Benchmark for Th(SO4)(OH)2 (Pnma)

Volume. In the lab it is 12.45 Å³/atom (100 K, diffraction). Calculations give 12.67 Å³/atom with r2SCAN meta-GGA.